MoRu (P-6m2), (11-20) surface, 6.8 Å film by PBEsol => vacuum work function 4.24 eV
WGeSi (Cmcm), (001) surface, 4.6 Å film by PBE => DOS within ~0.2 eV of E_F 0.838 states/eV per atom
WMo3Ge4Si4 (No. 99), neutral vacancy on the Ge sublattice (V(Ge)) (next to 5 Ge, 4 Mo and 1 W), 24-site supercell by r2SCAN => DOS within ~0.4 eV of E_F 0.375 states/eV per atom
CaPd2Ge2 (No. 139) by r2SCAN => DOS within ~0.2 eV of E_F 0.515 states/eV per atom
Cs2SnF6 (No. 164) by PET-MAD-S 1.6 (machine-learned potential) => ΔH_f -3.03 eV per atom
MgGeCS (Pmm2) by PBE => calculated maximum bandgap in the neighbourhood of the Fermi energy 0.366 eV, calculated E_gap (HOMO-LUMO) 0.366 eV
CdNiCl4 (No. 12), free-standing 2D crystal, 2-layer slab by LDA => maximum local spin moment 1.381 μ_B
HfN (No. 194), neutral H in an interstitial position (H(i)), 36-site supercell by PBEsol (remark: doubtful: the average over energy may be far from the value at the Fermi level itself, and can even change the other way) => DOS within ~0.4 eV of E_F 0.221 states/eV per atom
B6N3As2P (No. 157), (10-10)-oriented surface, slab thickness = 13.4 Å by PBE => surface energy -1.10 J m-2
K4Na4O2I3Cl (No. 38) by PBEsol (remark: doubtful: it relaxed to a cell whose proportions differ from the given one's by over 8%) => direction-averaged hole mass m_h (harmonic mean) 1.488 m_0, excess enthalpy over a mechanical mixture of I4/mmm K2Na2OI2 and I4/mmm K2Na2OCl2 9.182 meV per atom
Al3Co (No. 221) by r2SCAN => DOS within ~0.2 eV of E_F 0.319 states/eV per atom, mean magnitude of the group velocity on the Fermi surface 5.913 10⁵ m/s
KLuF4 (No. 166) by PBEsol => lowest optical phonon frequency at Γ (imaginary shown as negative) 77.88 cm⁻¹, direction-averaged optical dielectric constant 2.215, long-wavelength index of refraction (isotropic average) 1.488, refractive index difference n_e − n_o 0.003
fluorite-type Al2Cu (No. 225), neutral vacancy on the Al sublattice (V(Al)), 24-atom simulation cell, Al-rich chemical potentials by MACE-MPA-0 (machine-learned potential) => E_f 1.76 eV
LaThIr6B4 (No. 191) by optB88-vdW (remark: doubtful: it includes the strain energy of another functional's geometry) => excess enthalpy over a mechanical mixture of P6/mmm ThIr3B2 and P6/mmm LaIr3B2 -5.105 meV per atom
MoN (No. 194) by PBE => volume 10.1 Å3/atom; vs measured: MoN (P63mc): volume 10.01 Å³/atom (diffraction)
HfTa2C3 (No. 164), (10-10)-oriented surface, slab thickness = 5.5 Å by PBEsol => DOS within ~0.2 eV of E_F 0.538 states/eV per atom